alpha-Ge was studied in GFN1-xTB (tight binding), where its V/N equals 24.4 Å³ per atom. As measured, it has a volume of 22.64 Å³/atom (298 K, diffraction). Within MACE-MPA-0 (machine-learned potential), ScAg3C in Pm-3m is found to have a V/N of 17.0 Å³ per atom. Within MEAM (force field), Co1 Fe6 Mn1 in No. 25 is found to have a V/N of 11.8 Å³ per atom. Cr2 Mo1 N4 W1 in No. 156 ((0001)-plane biaxial strain: +0.8%) was studied in DFT (PBE), where its V/N equals 9.3 Å³ per atom. Within PET-OMat-S (machine-learned potential), CoPt3GeSi3 in Pm is found to have a V/N of 14.8 Å³ per atom. Co1 Cs1 F4 Li1 in No. 123 (under 3 GPa pressure) was studied in r2SCAN meta-GGA, where its V/N equals 15.0 Å³ per atom. WS3 in P-421m (at 2 GPa) was studied in optB88-vdW, where its V/N equals 27.2 Å³ per atom. Within PBE+D3(BJ), 2H-WSSe in No. 186 is found to have a V/N of 18.6 Å³ per atom. Nb1 W1 in No. 65 was studied in optB86b-vdW, where its V/N equals 16.7 Å³ per atom. Fe1 Na2 O7 P2 in No. 113 was studied in PBE+U, where its V/N equals 13.7 Å³ per atom. N5 Nb2 Ta2 V1 in No. 12 was studied in PET-OMAD-S (machine-learned potential), where its V/N equals 10.1 Å³ per atom. Within MACE-MPA-0 (machine-learned potential), Ge1 O4 Si1 in No. 20 ((010)-plane biaxial strain: +0.5%) is found to have a V/N of 15.8 Å³ per atom. Al4 Ba1 in No. 139 (uniaxial [001] strain of +1.5%) was studied in DFT (PBEsol), where its V/N equals 23.0 Å³ per atom. Within vdW-DF-C09, Nb1 Ni6 V1 in No. 12 (uniaxial [001] strain of -2%) is found to have a V/N of 11.3 Å³ per atom. Within PBE+D3, zinc-blende InP in F-43m is found to have a V/N of 25.9 Å³ per atom. Measurements on it find a volume of 25.41 Å³/atom (diffraction). Au1 In1 S1 Te1 in No. 160 (under 4.5 GPa pressure) was studied in PET-MAD-S 1.6 (machine-learned potential), where its V/N equals 25.9 Å³ per atom.